formula & symmetry & system & method & cell volume per atom [Å^3/atom] & experiment \\
\hline
C$_{5}$Si$_{4}$Ti & I$\bar{4}$, No. 82 & +3.6% biaxial strain in the (001) plane & PET-MAD-S 1.6 (machine-learned potential) & 11.2 & - \\
WAl & P4/nmm & - & LAK & 15.7 & - \\
MgMnPt2 & Pmmm & - & PET-OMat-S (machine-learned potential) & 15.4 & - \\
NiSn & P6$_{3}$/mmc, No. 194 & - & DFT-LDA & 16.3 & volume 18.18 Å³/atom (diffraction) \\
CdInPSe & R3m, No. 160 & - & PET-MAD-S 1.6 (machine-learned potential) & 27.1 & - \\
CSi$_{6}$Sn & Pm, No. 6 & -2.25% biaxial strain in the (100) plane & HSE06 hybrid DFT & 17.8 & - \\
NaGaGe & P63/mmc & - & HSE06 hybrid DFT & 23.9 & - \\
Ba$_{4}$SeTe$_{3}$ & Cmmm, No. 65 & +0.8% biaxial strain in the (001) plane & SevenNet-0 (machine-learned potential) & 41.6 & - \\
BaGeIr & P4/nmm, No. 129 & -1.5% biaxial strain in the (001) plane & DFT (PBEsol) & 27.3 & - \\
PPt$_{3}$Sr & I4mm, No. 107 & - & BEEF-vdW & 19.1 & - \\
GeLi$_{2}$Te$_{4}$Zn & I$\bar{4}$2m, No. 121 & - & DFT (PBEsol) & 28.7 & - \\
Be$_{2}$Cd$_{2}$SeTe$_{3}$ & Fmm2, No. 42 & - & r2SCAN meta-GGA & 26.9 & - \\
CuLa$_{2}$LiO$_{2}$S$_{2}$ & P$\bar{4}$m2, No. 115 & - & r2SCAN+D4 & 16.9 & - \\
wurtzite-kesterite Ag$_{2}$S$_{4}$SnZn & - & - & PET-OMAD-S+D3(BJ) (machine-learned potential) & 21.6 & - \\
Cs2TeBr4I2 & I4/mmm & - & PET-OMAD-S+D3(BJ) (machine-learned potential) & 35.3 & - \\
Sc4C2SbAs & P-6m2 & - & BLYP & 18.0 & - \\
AlCoIrTa & R3m, No. 160 & -3% biaxial strain in the (110) plane & MACE-MPA-0 (machine-learned potential) & 13.8 & - \\
Cu$_{2}$Pd & C2/m, No. 12 & at 8 GPa & HSE06 hybrid DFT & 12.4 & - \\
Al$_{2}$GaGeLa$_{2}$ & P$\bar{6}$m2, No. 187 & +0.5% biaxial strain in the (0001) plane & HSE06 hybrid DFT & 24.1 & - \\
Cu$_{2}$MgPt & P4/mmm, No. 123 & - & r2SCAN meta-GGA & 13.5 & - \\
Pt3Zn & I4/mmm & - & r2SCAN meta-GGA & 14.9 & Pt3Zn (Pm-3m): volume 14.75 Å³/atom (diffraction) \\
Ge$_{4}$HfMo & C2/m, No. 12 & - & HSE06 hybrid DFT & 16.3 & - \\
Na2Te & Fm-3m & - & DFT (PBEsol) & 31.8 & volume 32.60 Å³/atom (diffraction) \\
S$_{2}$Ti & I4$_{1}$/amd, No. 141 & - & DFT (PBEsol) & 18.8 & S2Ti (C2/m): volume 39.12 Å³/atom (diffraction) \\